Simulation summary

Compound	Space group	Case	Theory	Remark	Calculated band gap [eV]	observed
AlGeO3	P-31m	(11-20) surface, 9.7 Å film	DFT-LDA	-	2.32	-
ZrTa3Ga2	Fmm2	(110) surface, 4.5 Å film	BEEF-vdW	-	0.00	-
barium zinc oxysulfide	Pca21	-	HSEsol	doubtful: differences from other cells or methods may come from unequal k-meshes, smearings or other settings	2.92	BaZnOS (orthorhombic): band gap 3.9 eV
PbSnS2	Pmmn	(100) surface, 8.2 Å film	HSE06 hybrid DFT	-	1.56	bulk PbSnS2 (Pnma): optical gap 1.05 eV
double perovskite Ca2ScOsO6	-	(010) surface, 8.4 Å film	HISS	not the ground state	2.84	-
molybdenum monoarsenide	P-6m2	(11-20) surface, 5.0 Å film	DFT (PBEsol)	-	0.00	-
wurtzite cadmium oxide	P63mc	(11-20) surface, 14.5 Å film	HSE06 hybrid DFT	-	1.48	bulk CdO (Fm-3m): optical gap 2.5 eV (direct)
Cd2HgSeTe2	Cm	(010) surface, 4.5 Å film	HSE06 hybrid DFT	-	2.44	-
PtCu2Al	F-43m	-	DFT (PBEsol)	-	0.00	-
L12 Ni3Ge	Pm-3m	(311) surface, 5.3 Å film	r2SCAN meta-GGA	-	0.00	-
Ca2LaZn3	P4/mmm	(101) surface, 10.3 Å film	DFT (PBEsol)	-	0.00	-
KPbF2Br	Cmcm	(110) surface, 10.8 Å film	HSE06 hybrid DFT	-	4.98	-
CaAg2Si2	Fmmm	-	HSE06 hybrid DFT	-	0.00	-
bismuth indate	R3c	(11-20) surface, 8.8 Å film	HISS+SOC	-	4.02	-
SrAgBiSe3	P21/m	(010) surface, 10.4 Å film	HISS+SOC	-	1.89	-
Sc3GaO	Pmmm	-	HSE03	-	0.00	-
LiAgAl2S4	I-4	-	optB88-vdW	-	2.68	-
K2AgVS4	Fddd	(010) surface, 9.6 Å film	HSE06 hybrid DFT	-	1.56	-
Rb2PdH2	I4/mmm	(001) surface, 19.0 Å film	HSE06 hybrid DFT	doubtful	1.65	-
MoP2	Cmc21	(100) surface, 9.4 Å film	r2SCAN+rVV10	-	0.00	bulk MoP2 (orthorhombic Cmc21): band gap 0 eV (metallic, no gap)
Ni5Ga4Al	P4/mmm	(110) surface, 8.2 Å film	HSE06 hybrid DFT	-	0.00	-
zirconium tetrafluoride	Ccce	2D sheet, 2 layers	HSE06+D3	-	7.92	-
ScZr2Rh4Zn	R-3m	(11-20) surface, 4.5 Å film	HSE06 hybrid DFT	-	0.00	-
PtAg2Cu4	R3m	-	HISS	-	0.00	-